Calculations on P2Rh5Sr [No. 71] with r2SCAN meta-GGA (remark: metallic, and in good metals electrons carry most of the heat) yield a bulk modulus divided by modulus of rigidity of 2.61, a speed of longitudinal sound waves of 5.36 km/s, a v_t of 2.70 km/s, an average sound velocity of 3.03 km/s, a Debye temperature θ_D of 360 K and a minimum lattice thermal conductivity of 0.95 W m-1 K-1.

Calculations on Au2F8Mn [No. 2] with r2SCAN+U+rVV10 yield a computed VBM–CBM gap of 0.6 eV.

With HSE06 hybrid DFT, we obtain for Na2PtTe2 [No. 36] a computed direct gap E_g^dir of 2.06 eV, a computed band gap with SOC of 1.36 eV and a computed minimum direct band gap with spin-orbit coupling of 1.90 eV.

Calculations on C11H12N4O7S [P1] with HSE06 hybrid DFT yield a computed direct gap E_g^dir of 2.61 eV and a computed band gap with SOC of 2.57 eV.

With HSE06 hybrid DFT, we obtain for Br4KNbO [No. 5] a computed direct gap E_g^dir of 2.82 eV and a computed band gap with SOC of 2.73 eV.

Calculations on Ga5Ti4V [No. 123] with r2SCAN meta-GGA (remark: metallic, and in good metals electrons carry most of the heat) yield a bulk modulus divided by modulus of rigidity of 1.55, a speed of longitudinal sound waves of 5.92 km/s, a v_t of 3.49 km/s, an average sound velocity of 3.87 km/s, a Debye temperature θ_D of 465 K and a minimum lattice thermal conductivity of 1.2 W m-1 K-1.

Calculations on Pt2SnSb [P-6m2] with r2SCAN meta-GGA yield a computed band gap with SOC of 0.00 eV.

Calculations on Ba2HgS3 [No. 62] with r2SCAN+rVV10 shifted to the HSE06 gap yield a computed energy difference ΔE (absorption onset minus band gap) of 0.07 eV, a direct absorption onset at α = 10 μm⁻¹ of 3.00 eV, an α_direct at λ = 589 nm of 0.00 per μm and an ideal solar cell efficiency for a 0.5 μm thick absorber with direct absorption only of 13.5 %.

With r2SCAN meta-GGA, we obtain for CMn6NZn2 [No. 123] a reflectance at 450 nm of 46 %, a reflectance at 550 nm of 49 %, a reflectance at 633 nm of 46 % and a reflectance at 650 nm of 46 %.

Calculations on Bi2MgPd2Zr [No. 122] with r2SCAN meta-GGA yield a 400–700 nm absorption cross section per volume of a sphere in water in the small-particle limit of 9.5 μm²/μm³ and a 700–1350 nm absorption cross section per volume of a sphere in water in the small-particle limit of 2.6 μm²/μm³.

With r2SCAN meta-GGA, we obtain for Ba2Nb3O10Rb [No. 123] a hole effective mass in the ab plane of 1.4 m0.

With r2SCAN meta-GGA, we obtain for AsCuOPu [No. 129] a minimum Pu–O interatomic distance of 2.31 Å and a minimum Cu–As interatomic distance of 2.44 Å.

Calculations on CuGaS3Zr [No. 63] with r2SCAN meta-GGA yield an energy above the ground-state hull of 135 meV/atom, an atomization energy per atom of 4.58 eV/atom and a density ρ of 4.46 g cm⁻³.

Calculations on the 119Sn Mössbauer spectrum of Na2PbSnS4 [Pmn21] with r2SCAN+rVV10 yield an isomer shift at Sn nuclei (CaSnO3 or SnO2 standard) of 1.31 mm/s, a quadrupolar splitting for Sn of -0.63 mm/s, an electric field gradient V_zz at Sn of 7.19 ×10²¹ V/m² and an EFG asymmetry parameter η at the Sn site of 0.64.

With r2SCAN meta-GGA, we obtain for IrPd2V [No. 38] a heat of formation of -0.3 eV/atom.

Calculations on CrVCl4 [C2/c] with r2SCAN+U yield a m_e* of 2.80 m0.

Calculations on Au4GeSn3Sr2 [No. 115] with r2SCAN meta-GGA yield a computed VBM–CBM gap of 0.0 eV.

Calculations on OsSi3Th [No. 107] with r2SCAN meta-GGA (remark: metallic, and in good metals electrons carry most of the heat) yield a bulk modulus divided by modulus of rigidity of 1.89, a speed of longitudinal sound waves of 5.07 km/s, a v_t of 2.82 km/s, an average sound velocity of 3.14 km/s, a Debye temperature θ_D of 357 K and a minimum lattice thermal conductivity of 0.87 W m-1 K-1.

Calculations on AmMoO8P2 [No. 12] with r2SCAN+U yield an atomic volume of 13 A^3/atom.

With r2SCAN meta-GGA, we obtain for Y3CSe2 [Fddd] a PDOS(E_F) of yttrium 4d orbitals per eV per atom of Y of 0.47, a PDOS(E_F) of carbon 2p orbitals per eV per atom of C of 0.065 and a PDOS(E_F) of selenium 4p orbitals per eV per atom of Se of 0.053.

Calculations on Mg2Pt4Si3Zn [No. 115] with r2SCAN meta-GGA yield an average Mg Bader charge of 1.65 e, an average Pt Bader charge of -1.66 e, an average Zn Bader charge of 0.47 e and an average Si Bader charge of 0.95 e.

Calculations on MgCO3·3H2O [P21/c] with HSE06 hybrid DFT yield a computed direct gap E_g^dir of 7.12 eV and a computed band gap with SOC of 7.10 eV.

With r2SCAN meta-GGA, we obtain for Ce2N6TiW [No. 14] an average QTAIM atomic volume of Ce of 15.7 Å³, an average QTAIM atomic volume of Ti of 7.2 Å³, an average QTAIM atomic volume of W of 9.3 Å³ and an average QTAIM atomic volume of N of 12.1 Å³.

With r2SCAN+rVV10, we obtain for AcBa2NaSe4 [No. 10] a computed direct gap E_g^dir of 1.84 eV and a computed band gap with SOC of 1.73 eV.

Calculations on K3Au5In [Imma] with r2SCAN meta-GGA yield an atomic volume of 26 A^3/atom. Experimentally, K3Au5In (Imma) has a volume of 25.80 Å³/atom (293 K, diffraction).

Calculations on Co5Mn24 [No. 1] with r2SCAN meta-GGA yield a bulk elastic modulus of 83 GPa.

Calculations on AuCa8Ir2 [No. 8] with r2SCAN meta-GGA yield an atomic volume of 30 A^3/atom.

Calculations on tetratitanium heptoxide [No. 12] with r2SCAN+U yield an energy offset ΔE to the next same-spin valence band of 2.83 eV.

Calculations on C4NbSc2Ta [No. 10] with r2SCAN meta-GGA yield an elastic shear modulus of 182 GPa, a modulus of elasticity of 435 GPa, a ν of 0.20, a density ρ of 7.29 g cm⁻³, an incompressibility K of 239 GPa and a universal anisotropy index (5G_V/G_R + K_V/K_R − 6) of 0.03.

With r2SCAN+rVV10, we obtain for Cl6LiRbTi [No. 149] an average Rb Bader charge of 0.89 e, an average Li Bader charge of 0.91 e, an average Ti Bader charge of 2.13 e and an average Cl Bader charge of -0.65 e.

Calculations on Fr2Li2P2S6 [No. 12] with r2SCAN+rVV10 yield a computed VBM–CBM gap of 3.0 eV.

Calculations on Ga2PV6 [No. 189] with r2SCAN meta-GGA yield an atomic volume of 14 A^3/atom.